First-principles data

As measured, RbTi2(PO4)3 (R-3c) has a volume of 12.97 Å³/atom (295 K, diffraction).
Q: What does r2SCAN give for RbTi2(PO4)3 (space group R-3c)?
A: The average volume per atom is 13.2 Å3/atom.

Task: estimate the r²SCAN0 result for HfAu3 (space group Pmmn).
Answer: average volume per atom 17.8 Å3/atom

In experiments on Ba5In4Te4S7 (Imm2), the volume is 31.43 Å³/atom (293 K, diffraction).
Task: estimate the vdW-DF2 result for Ba5In4Te4S7 (space group Imm2).
Answer: average volume per atom 35.0 Å3/atom

Measurements on PbWO4 (I41/a) find a volume of 14.91 Å³/atom (diffraction).
Q: What does r²SCANh give for tetragonal lead tungstate?
A: The average volume per atom is 15.0 Å3/atom.

Q: What does optB88-vdW give for Pr3Ga3Ge2O10S3 (space group P-62c)?
A: The average volume per atom is 15.8 Å3/atom.

Experiment gives CsTbCdSe3 (Cmcm) a volume of 31.23 Å³/atom (153 K, diffraction).
Q: What does SCAN give for CsTbCdSe3 (space group Cmcm)?
A: The average volume per atom is 31.8 Å3/atom.

Experimentally, CsGdZnTe3 (Cmcm) has a volume of 35.98 Å³/atom (153 K, diffraction).
Task: estimate the AM05 result for CsGdZnTe3 (space group Cmcm).
Answer: average volume per atom 36.7 Å3/atom

Experimentally, Yb2CdS4 (Fd-3m) has a volume of 24.24 Å³/atom (diffraction).
Q: What does rev-vdW-DF2 give for Yb2CdS4 thiospinel?
A: The average volume per atom is 24.5 Å3/atom.

Q: What does optB88-vdW give for zinc-blende gallium antimonide?
A: The average volume per atom is 29.8 Å3/atom.

As measured, ThOSe (P4/nmm) has a volume of 18.88 Å³/atom (100 K, diffraction).
Task: estimate the optB88-vdW result for thorium oxyselenide (ThOSe) (space group P4/nmm).
Answer: average volume per atom 19.4 Å3/atom

Q: What does r²SCAN+D3 give for cobalt gallate (CoGa2O4) (space group Imma)?
A: The average volume per atom is 10.1 Å3/atom.

In experiments on LaB4 (P4/mbm), the volume is 11.21 Å³/atom (diffraction).
Task: estimate the r²SCAN+rVV10 result for LaB4 (space group P4/mbm).
Answer: average volume per atom 11.2 Å3/atom

Task: estimate the optB88-vdW result for Li2EuGeS4 (space group I-42m).
Answer: average volume per atom 20.5 Å3/atom

When Li2BeF4 (R-3) is measured, the volume is 10.82 Å³/atom (diffraction).
Task: estimate the MS2 result for phenakite-type FLiBe.
Answer: average volume per atom 10.7 Å3/atom

Experiment gives Ni3V2O8 (Cmce) a volume of 10.65 Å³/atom (diffraction).
Q: What does rVV10 give for kagome-staircase nickel orthovanadate?
A: The average volume per atom is 10.9 Å3/atom.

As measured, P2Se5 (P21/c) has a volume of 26.97 Å³/atom (295 K, diffraction).
Task: estimate the optB86b-vdW result for phosphorus pentaselenide (P2Se5) (space group P21/c).
Answer: average volume per atom 25.8 Å3/atom

Task: estimate the r2SCAN result for Cs2TeI6 (space group Fm-3m).
Answer: average volume per atom 46.9 Å3/atom

Experiment gives RbTiO(PO4) (Pna21) a volume of 14.00 Å³/atom (diffraction).
Q: What does r²SCAN+D4 give for KTP-type rubidium titanyl phosphate?
A: The average volume per atom is 13.8 Å3/atom.

Q: What does r²SCAN+rVV10 give for RuGa2 (space group Fddd)?
A: The average volume per atom is 13.9 Å3/atom.

Experiment gives MnFe2O4 (Fd-3m) a volume of 10.96 Å³/atom (diffraction).
Task: estimate the r²SCAN0 result for spinel manganese ferrite.
Answer: average volume per atom 10.9 Å3/atom

Experimentally, V3Ge (Pm-3n) has a volume of 13.61 Å³/atom (diffraction).
Q: What does BLYP give for A15 V3Ge (space group Pm-3n)?
A: The average volume per atom is 14.0 Å3/atom.

Experiment gives Ni2HfGa (Fm-3m) a volume of 13.81 Å³/atom (diffraction).
Q: What does MACE-MPA-0 (a learned potential that was trained on PBE), at its own relaxed structure and not DFT's give for Heusler Ni2HfGa?
A: The average volume per atom is 14.0 Å3/atom.

Experimentally, BaMgF4 (Cmc21) has a volume of 14.53 Å³/atom (250 K, diffraction).
Q: What does r²SCANh give for barium magnesium fluoride (BaMgF4) (space group Cmc21)?
A: The average volume per atom is 14.4 Å3/atom.

Q: What does r²SCAN+rVV10 give for tetragonal BaC2 (space group I4/mmm)?
A: The average volume per atom is 22.8 Å3/atom.